Simulation summary

TiHfSi (#194)
functional: GGA-PBEsol
lattice parameter a: 4.491 Å
lattice parameter c: 5.574 Å
calculated density: 8.679 g cm⁻³
mean nearest-neighbor separation: 2.658 Å
minimum first-shell distance around Hf: 2.787 Å
maximum first-shell Hf–neighbour separation r_max: 2.944 Å

tetragonal zirconium dioxide, -1.2% (001) biaxial strain
functional: rigid-ion Morse (force field)
remark: doubtful
cell volume per atom: 11 Å³ per atom
experiment: unstrained ZrO2 (P42/nmc): volume 11.16 Å³/atom (diffraction)

WCrO6 (#225)
functional: GGA-PBE
remark: doubtful
calculated energy gap: 0.0 eV

HfSnSeS3, atomically thin sheet
functional: r²SCAN
ionisation energy: 6.8 eV

Ca3ScFeO6 (#167)
functional: PBE+U
cell volume per atom: 12 Å³ per atom

CuSn3O4 (P4mm)
functional: optB88-vdW
electronic density of states near the Fermi level (within about 0.2 eV): 0.212 states/eV per atom

In3GaTe3Se (#71), under uniaxial strain of +2.4% in the [100] direction, other dimensions fixed
functional: r²SCAN
remark: doubtful
energy relative to the unstrained structure: 4.299 meV atom⁻¹

Zr2TiMoTe8 (P2/m)
functional: rev-vdW-DF2
electronic density of states near the Fermi level (within about 0.4 eV): 0.585 states/eV per atom

In3Ga5Se6S2 (#156), -1% (0001) biaxial strain
functional: PET-OMAD-S+D3(BJ) (machine-learned potential)
energy relative to the unstrained structure: 1.626 meV atom⁻¹
mean in-plane stress σ_∥ (positive = tensile): -1.115 GPa

3R-tungsten disulfide (#160)
functional: optB88-vdW
calculated energy gap: 1.1 eV
experiment: optical gap 2.07 eV (3R)

RbYAl8 (#12), +0.5% (010) biaxial strain
functional: DFT-LDA
maximum first-shell Rb–neighbour separation r_max: 4.331 Å
strain component in the direction normal to (010): -0.434 %

Al4PAs2Sb (#6), +0.8% [001] uniaxial strain
functional: GGA-PBEsol
energy relative to the unstrained structure: 0.472 meV atom⁻¹
axial stress under uniaxial loading (tensile positive): 0.811 GPa

TiSiC2 (P63mc), at 4 GPa
functional: DFT-LDA
calculated direct gap E_g,dir: 0.923 eV

potassium fluoride, atomically thin sheet
functional: WC
calculated direct gap E_g,dir: 5.257 eV

Ti9Nb (#187), -3% [0001] uniaxial strain
functional: r²SCAN
lattice parameter a: 2.955 Å
lattice parameter c: 22.75 Å
calculated density: 5.056 g cm⁻³
mean nearest-neighbor separation: 2.831 Å
minimum first-shell distance around Nb: 2.907 Å
maximum first-shell Nb–neighbour separation r_max: 2.955 Å

HfZr4WN6 (#6)
functional: MACE-MPA-0 (machine-learned potential)
modulus of rigidity (Hill average): 115.4 GPa
modulus of elasticity (Hill average): 302.4 GPa

1T-tantalum diselenide
functional: optB88-vdW
lowest optical phonon frequency at Γ (imaginary shown as negative): 143.3 1/cm

La2ScTa (#25)
functional: vdW-DF-cx
electronic density of states near the Fermi level (within about 0.2 eV): 1.327 states/eV per atom

monoclinic sodium hydroxide, +0.8% [001] uniaxial strain
functional: GGA-PBE
maximum first-shell O–neighbour separation r_max: 0.973 Å

LuAlN2 (#123)
functional: PET-OMat-S (machine-learned potential)
c44: 164.7 GPa

cadmium fluoride (#136)
functional: GGA-PBE
remark: without LO-TO splitting
ω_max(Γ): 428 1/cm
experiment: CdF2 (Fm-3m): highest zone-centre phonon 315 cm⁻¹ (300 K, Raman scattering)

Mg3Al2N4 (C2/c), +2.4% uniaxial strain along [100], other dimensions held
functional: r²SCAN
mean nearest-neighbor separation: 1.978 Å
minimum first-shell distance around Mg: 2.142 Å
maximum first-shell Mg–neighbour separation r_max: 2.727 Å

CsCl-type GdCu
functional: r²SCAN
magnetic moment: 3.6 μB/atom

CdZn2P2 (#111)
functional: GGA-PBEsol
cell volume per atom: 19 Å³ per atom